Calculated properties

DFT (PBEsol) gives B1 PbTe (under 1 GPa pressure) a theoretical band gap of 0.60 eV. As measured, PbTe (Fm-3m) at ambient pressure has a band gap of 0.29 eV (powder, diffuse reflectance). revPBE gives Hf4S7Se (P3m1) (remark: doubtful: it includes the strain energy of another functional's geometry) a formation energy of -1.45 eV per atom. GLLB-SC gives cassiterite (SnO2) (biaxially strained by +1.6% in the (001) plane, cell otherwise fixed) a theoretical smallest direct gap of 2.665 eV. Experiment gives unstrained SnO2 (P42/mnm) a band gap of 3.6 eV (300 K, optical). DFT (PBE) gives NiZr (Pm-3m) a density of states within about 0.2 eV of the Fermi level of 1.171 states/eV per atom and a mean Fermi velocity of 4.247 10⁵ m/s. DFT (PBE) gives ordered Hf0.5Ti0.5Si2 (Amm2, no. 38) (biaxially strained by +3% in the (001) plane, cell otherwise fixed) a mean distance to the nearest neighbour of 2.601 Å, a shortest distance from Si to its first shell of neighbours of 2.451 Å and a longest distance from Si to its first shell of neighbours of 2.851 Å. HSE06@PBE gives a two-dimensional structure of Sb2SSeI2 (biaxial in-plane strain ε = +1.5%) a theoretical smallest direct gap of 2.340 eV. DFT (PBEsol) predicts that PbHgSSe (P4/mmm, no. 123) has a formation energy of -0.29 eV per atom. DFT-LDA gives CaCuP (P63/mmc) (-3% uniaxial strain along [0001]) a density of states within about 0.2 eV of the Fermi level of 0.126 states/eV per atom. DFT (PBEsol) predicts that rock-salt CdTe has a volume of 27.1 Å³ per atom. Experiment gives CdTe (F-43m) a volume of 34.01 Å³/atom (diffraction). DFT (PBEsol) gives cubic PbTiO3 a volume of 12.0 Å³ per atom. As measured, PbTiO3 (P4mm) has a volume of 12.66 Å³/atom (90 K, diffraction). TPSS gives L12 Cu3Ag (Pm-3m, no. 221) (+1% equibiaxial strain in (001)) a density of states within about 0.2 eV of the Fermi level of 0.277 states/eV per atom, an energy relative to the unstrained cell of 0.401 meV/atom and a mean in-plane stress, positive in tension of 1.116 GPa. DFT (PBEsol) gives Fe2CoNi (P2/m, no. 10) (+1% uniaxial deformation along [010]) a volume of 10.9 Å³ per atom. r2SCAN+rVV10 predicts that 2H-VSe2 (fixed TaSe2 cell) has a largest spin moment on one atom of 1.180 μB. DFT (PBE) predicts that In2GaYN4 (I-4, no. 82) (remark: doubtful: it includes the strain energy of another functional's geometry) has a formation energy of -0.50 eV per atom. DFT-LDA gives GeSi2 (Imm2, no. 44) a volume of 20.2 Å³ per atom. PET-OMAD-S+D3(BJ) (machine-learned potential) predicts that chloromagnesite (MgCl2) has an elastic constant C44 of 5.35 GPa and a Poisson's ratio (Hill average) of 0.283. LAK gives Ba2OsGaO6 (Fm-3m, no. 225) (remark: not the ground state; doubtful: a missing or small moment may come from starting with too little spin, or none) a magnetic moment of 0.00 μB per atom. PBEsol+D3 gives K6NI3 (Fm-3m) a volume of 40.5 Å³ per atom. AM05 gives rhombohedral Sb (remark: doubtful: the k-mesh, or the interpolation on it, may be too coarse) a density of states within about 0.4 eV of the Fermi level of 0.196 states/eV per atom. DFT (PBE) gives Bi-IV (Cmce) (+1% biaxial strain in the (001) plane, other dimensions held) a density of states within about 0.2 eV of the Fermi level of 0.536 states/eV per atom, an energy relative to the unstrained cell of 1.587 meV/atom and a mean in-plane stress, positive in tension of 0.826 GPa. revPBE predicts that cubic ScLaO3 has a theoretical band gap of 2.88 eV. When ScLaO3 (Pnma) is measured, the band gap is 6.0 eV (onset of optical conductivity). SevenNet-l3i5+D3(BJ) (machine-learned potential) gives Janus SnSSe (P3m1) a shear modulus (Hill average) of 16.79 GPa, a Young's modulus (Hill average) of 42.89 GPa, an elastic constant C11 of 96.67 GPa, an elastic constant C12 of 38.39 GPa, an elastic constant C13 of 13.78 GPa and an elastic constant C33 of 27.92 GPa. HSE06@PBE gives SnGeSi4 (Imm2, no. 44) (-2.25% equibiaxial strain in (001)) (remark: doubtful: the step to a band edge, which was taken from another method's bands, may not hold here) a theoretical band gap of 0.71 eV. LAK gives westerveldite (FeAs) (-0.75% equibiaxial strain in (100)) a largest spin moment on one atom of 1.883 μB. Experiment gives unstrained FeAs (orthorhombic MnP-type, Pnma) an ordered moment of 0.5 μB (powder, for Fe, 12 K, neutron diffraction). SCAN predicts that Li8VO6 (R-3, no. 148) (-2% equibiaxial strain in (0001)) has a largest spin moment on one atom of 1.014 μB. DFT (PBE) gives NbMo (R-3m, no. 166) (remark: doubtful: it includes the strain energy of another functional's geometry) a formation energy of 0.27 eV per atom. SevenNet-l3i5 (machine-learned potential) predicts that Cu2CdZrSe4 (I-42m, no. 121) has a volume of 25.4 Å³ per atom. DFT-LDA gives ordered Cd0.625Hg0.375Te (Pm, no. 6) (-1.5% equibiaxial strain in (010)) a volume of 32.9 Å³ per atom. DFT (PBE) predicts that CsCu2Br3 (Cmcm, no. 63) (-1.2% equibiaxial strain in (001)) has a volume of 32.0 Å³ per atom. As measured, unstrained CsCu2Br3 (Cmcm) has a volume of 29.52 Å³/atom (diffraction). optB88-vdW gives Hf2TiS6 (P-3m1, no. 164) (biaxially strained by +1.6% in the (0001) plane, cell otherwise fixed) a hole mass (harmonic mean over directions) of 0.655 m_e. DFT (PBEsol) gives BeCu4O6 (R-3m) (remark: doubtful) a density of states within about 0.4 eV of the Fermi level of 0.478 states/eV per atom and a largest spin moment on one atom of 0.479 μB. DFT (PBEsol) predicts that MgB2ZrO6 (R-3, no. 148) has a static dielectric constant of 13.1.